Computed values

1. tetragonal Mg₄Nb₂Pd₃Au₃ (space group I4/mmm): PET-OMat-S (machine-learned potential) cell volume per atom 16.9 A^3/atom
2. rock-salt InP (space group Fm-3m), -1.5% uniaxial strain along [111]: PET-OMat-S (machine-learned potential) cell volume per atom 21.1 A^3/atom [measured: unstrained InP (F-43m): volume 25.27 Å³/atom (diffraction)]
3. tetragonal Sr₂Ca₂SbBiO (space group I4mm), uniaxial [001] strain of +1%: DFT-PBEsol cell volume per atom 27.6 A^3/atom
4. trigonal RuCo₂Ag (space group P3m1): DFT-r2SCAN cell volume per atom 13.2 A^3/atom
5. monoclinic Pt₂SnSiS₂ (space group P2₁): OFR2 cell volume per atom 17.7 A^3/atom
6. orthorhombic CdVO₃ (space group Cmcm): r2SCAN+D3(BJ)-ATM cell volume per atom 16.0 A^3/atom [measured: CdVO3 (Pnma): volume 13.39 Å³/atom (diffraction)]
7. Li3Sc3Ag3Al2Ga (space group Imm2), +0.5% biaxial strain in the (001) plane: DFT-PBEsol cell volume per atom 16.4 A^3/atom
8. orthorhombic Co₄HfNbSi₄ (space group Cmmm), uniaxial [100] strain of +2.4%: DFT-r2SCAN cell volume per atom 13.0 A^3/atom
9. orthorhombic SrSnO₃ (space group Cmcm): SevenNet-0 (machine-learned potential) cell volume per atom 13.8 A^3/atom [measured: SrSnO3 (Pnma): volume 13.13 Å³/atom (diffraction)]
10. hexagonal Nb₂ZnC (space group P6₃/mmc): DFT-HSE06 cell volume per atom 14.5 A^3/atom
11. orthorhombic Be₂SiCN₄ (space group I2₁2₁2₁): DFT-r2SCAN cell volume per atom 7.5 A^3/atom
12. monoclinic Fe₂RuCo₃Ga₆ (space group C2/m): r2SCAN+rVV10 (remark: doubtful) cell volume per atom 12.2 A^3/atom
13. cubic K₂MgZnF₆ (space group Fm3̄m): PET-OMAD-S (machine-learned potential) cell volume per atom 13.0 A^3/atom
14. tetragonal B₂PAs (space group P4̄m2), under an applied pressure of 4 GPa: DFT-PBEsol cell volume per atom 12.2 A^3/atom
15. monoclinic CdZn₅S₄Te₂ (space group Cm): DFT-r2SCAN cell volume per atom 23.3 A^3/atom
16. orthorhombic TiNi₃ (space group Fmmm): HISS+SOC cell volume per atom 11.3 A^3/atom [measured: TiNi3 (P63/mmc): volume 11.67 Å³/atom (diffraction)]
17. rhombohedral TiCrC₂ (space group R3m): DFT-PBEsol cell volume per atom 9.0 A^3/atom
18. monoclinic AlSeF (space group C2/m): HSE06+D3(BJ) cell volume per atom 18.3 A^3/atom
19. BiSb3S6 (space group Cm), at 1.5 GPa: DFT (LDA) cell volume per atom 23.2 A^3/atom
20. cubic Sr₃CaSO₃ (space group Pm3̄m): MACE-MPA-0 (machine-learned potential) cell volume per atom 19.8 A^3/atom
21. MgZrAuAg (space group F-43m): DFT-PBEsol cell volume per atom 18.4 A^3/atom
22. trigonal BaMgPd₂Al₂ (space group P3̄m1): DFT (LDA) cell volume per atom 21.1 A^3/atom
23. hexagonal RbKHgP (space group P6₃mc): rVV10 cell volume per atom 32.2 A^3/atom
24. tetragonal Pd₈TeS (space group P4̄): DFT-r2SCAN cell volume per atom 16.0 A^3/atom